Calculated properties

Formula, Symmetry, Case, observed, Functional, Remark, Result
Pd, "I4/mmm, tetragonal", -, Pd (Fm-3m): volume 14.75 Å³/atom (diffraction), MEAM (force field), -, V/N 15 Å3/atom
GeSi₂O₆, "C222, orthorhombic", biaxially strained by +3.6% in the (100) plane, -, GGA-PBEsol, -, electron effective mass m* 0.53 m_0
diamond-cubic Ge, -, -, "highest zone-centre phonon 301 cm⁻¹ (diamond type, Raman scattering)", GGA-PBE, without LO-TO splitting, highest optical phonon frequency at Γ 277 cm⁻¹
CdCu₃O₄, "Pm, monoclinic", -, -, PET-OMat-S (machine-learned potential), -, arithmetic mean of the Voigt and Reuss shear moduli 18.72 GPa; Young's modulus (Voigt–Reuss–Hill average) 52.73 GPa; VRH Poisson's ratio 0.408; polycrystalline longitudinal sound velocity 4.457 km/s; shear sound speed (polycrystalline) 1.754 km/s; θD from elastic constants 254.8 K
L10 AuCu, -, biaxially strained by -2% in the (001) plane, "unstrained AuCu (P4/mmm): a = 2.8, c = 3.67 Å (diffraction)", GGA-PBE, "doubtful: the k-mesh, or the interpolation on it, may be too coarse", unit cell dimension a 2.842 angstrom; c lattice constant 3.685 angstrom; longest center-to-vertex distance in the Cu coordination polyhedron 2.842 angstrom; lattice strain perpendicular to the (001) planes 3.346 %
Al₃PAs₂, "P3m1, trigonal", -, -, PBE+D3(BJ), doubtful: it includes the strain energy of another functional's geometry, formation enthalpy -0.5 eV per atom
ordered Sc₀.₄In₀.₄Al₀.₂N, "R3m, rhombohedral", biaxially strained by -1.2% in the (0001) plane, -, GGA-PBE, -, V/N 11 Å3/atom
V₃GeS₄O, "P-6m2, hexagonal", -, -, GGA-PBEsol, doubtful: it includes the strain energy of another functional's geometry, formation enthalpy -0.6 eV per atom
RhCuSbAs, "P3m1, trigonal", -, -, PET-OMat-S (machine-learned potential), -, arithmetic mean of the Voigt and Reuss shear moduli 18.29 GPa; Young's modulus (Voigt–Reuss–Hill average) 51.76 GPa; single-crystal elastic constant C11 129.6 GPa; single-crystal elastic constant C12 91.36 GPa; single-crystal elastic constant C13 76.34 GPa; single-crystal elastic constant C33 171.7 GPa
fluorite CdF₂, "Fm-3m, cubic", -, band gap 8.0 eV (approximate), LDA, -, calculated Eg 2.9 eV
LiAgClBr, "P4/mmm, tetragonal", biaxially strained by +1.2% in the (100) plane, -, PBE+D3, -, E_strain 1.104 meV/atom; direction-averaged in-plane stress σip (positive for tension) 0.688 GPa
Al₃P₂As, "P3m1, trigonal", biaxially strained by -2.4% in the (0001) plane, -, GFN1-xTB (tight binding), -, V/N 21 Å3/atom
Pb₃HfTi₂O₉, "P-3m1, trigonal", biaxially strained by -2% in the (10-10) plane, -, GGA-PBE, -, calculated Eg 2.1 eV
VIr3, Pm-3m, on the lattice of TaIr3, -, LDA, -, calculated Eg 0.0 eV
ordered In₀.₄Ga₀.₆N, "C2, monoclinic", "-3% strain along the [010] axis, no transverse cell relaxation", -, GFN1-xTB (tight binding), -, E_strain 5.409 meV/atom; uniaxial stress σ (positive in tension) -4.074 GPa
ordered In₀.₇₅Al₀.₂₅P₀.₇₅As₀.₂₅, "Pmmm, orthorhombic", -, -, GGA-PBE, -, formation enthalpy 0.0 eV per atom
In2GaTl2Sb5, Imm2, -, -, GGA-PBE, -, mass per unit volume 6.058 g/cm^3; mean nearest-neighbour (NN) spacing 2.817 angstrom; unit cell dimension a 4.671 angstrom; unit cell dimension b 23.34 angstrom; c lattice constant 6.621 angstrom; average Tl-site bond length (4 nearest neighbors) 2.925 angstrom
Ga2InSbAs2, P3m1, -, -, vdW-DF-C09, -, arithmetic mean of the Voigt and Reuss shear moduli 28.01 GPa; Young's modulus (Voigt–Reuss–Hill average) 71.38 GPa; single-crystal elastic constant C11 92.92 GPa; single-crystal elastic constant C12 32.66 GPa; single-crystal elastic constant C13 28.46 GPa; single-crystal elastic constant C33 109.7 GPa
Ni₃FeSi₄, "R3, rhombohedral", -, -, GGA-PBE, -, mean density of states in a window of roughly ±0.2 eV centred on EF 0.403 states/eV per atom
Ru₃Mo₂NiCu₂, "C222, orthorhombic", fixed Ru₃Co₂NiCu₂ cell, -, GGA-PBE, -, calculated Eg 0.0 eV
GeSi₅, "P31m, trigonal", fixed SnSi₅ cell, -, GGA-PBE, -, mean nearest-neighbour (NN) spacing 2.435 angstrom; average Ge-site bond length (4 nearest neighbors) 2.483 angstrom
HfSSe, "P3m1, trigonal", -, -, GW (G0W0 from PBE), -, calculated Eg 1.3 eV
CuZr, Pm-3m, -1.5% biaxial strain in the (111) plane, -, GGA-PBEsol, -, V/N 17 Å3/atom
RbK₂Mn₂F₇, "I4/mmm, tetragonal", -, -, GGA-PBE, not the ground state, unit cell dimension a 4.279 angstrom; c lattice constant 21.91 angstrom; mass per unit volume 3.365 g/cm^3; mean nearest-neighbour (NN) spacing 2.280 angstrom; minimum distance from K to its nearest neighbors 2.616 angstrom; longest center-to-vertex distance in the K coordination polyhedron 3.032 angstrom